We ran revPBE+D3(BJ) on Al3AsSb2 [Imm2] and found that its isotropic aggregate V$_P$ is 5.027 km s⁻¹, its isotropic aggregate V$_S$ is 2.788 km s⁻¹ and its Debye temperature from elastic constants is 310.3 K.
We ran PW91 on In$_3$Li [Pm$\bar{3}$m, #221] (using the YIn$_3$ cell parameters) and found that its isotropic aggregate V$_P$ is 2.448 km s⁻¹, its isotropic aggregate V$_S$ is 1.106 km s⁻¹ and its Debye temperature from elastic constants is 126.7 K.
We ran PBE on PbSe [Fm$\bar{3}$m, #225] (under 4 GPa pressure) and found that its isotropic aggregate V$_P$ is 3.519 km s⁻¹, its isotropic aggregate V$_S$ is 1.917 km s⁻¹ and its Debye temperature from elastic constants is 210.1 K. In the lab, PbSe (Fm-3m) at ambient pressure shows a transverse speed of sound of 1750 m/s (300 K, ultrasonic pulse-echo) and a Debye temperature of 156 K (0 K). In the lab, PbSe (NaCl type, Fm-3m) at ambient pressure shows a longitudinal speed of sound of 3220 m/s.
When L12 AuCu3 [Pm-3m] is calculated with PET-OMAD-S (machine-learned potential), the isotropic aggregate V$_P$ is 4.138 km s⁻¹, the isotropic aggregate V$_S$ is 1.961 km s⁻¹ and the Debye temperature from elastic constants is 281.0 K. Experimentally, AuCu3 (Pm-3m) has a Debye temperature of 285 K (calorimetric, low-temperature limit).
When α-Ti is calculated with AM05, the isotropic aggregate V$_P$ is 6.101 km s⁻¹, the isotropic aggregate V$_S$ is 2.984 km s⁻¹ and the Debye temperature from elastic constants is 389.0 K. As measured, it has a longitudinal speed of sound of 6.07 km/s (polycrystal, 295 K), a transverse speed of sound of 3092 m/s (hcp, polycrystal) and a Debye temperature of 420 K (compiled low-temperature limit).
When cubic Ca$_2$Si is calculated with SevenNet-l3i5 (machine-learned potential), the isotropic aggregate V$_P$ is 5.540 km s⁻¹, the isotropic aggregate V$_S$ is 3.114 km s⁻¹ and the Debye temperature from elastic constants is 329.4 K.
When fluorite-type NiSi$_2$ is calculated with GFN1-xTB (tight binding), the isotropic aggregate V$_P$ is 5.004 km s⁻¹, the isotropic aggregate V$_S$ is 1.262 km s⁻¹ and the Debye temperature from elastic constants is 174.0 K.
We ran PBE on CdTe [P6$_3$/mmc, #194] and found that its isotropic aggregate V$_P$ is 2.861 km s⁻¹, its isotropic aggregate V$_S$ is 1.044 km s⁻¹ and its Debye temperature from elastic constants is 114.8 K. When CdTe (cubic, F-43m) is measured, the Debye temperature is 162 K (300 K). When CdTe (zincblende, F-43m) is measured, the longitudinal speed of sound is 3.4 km/s (300 K) and the transverse speed of sound is 1.7 km/s (300 K).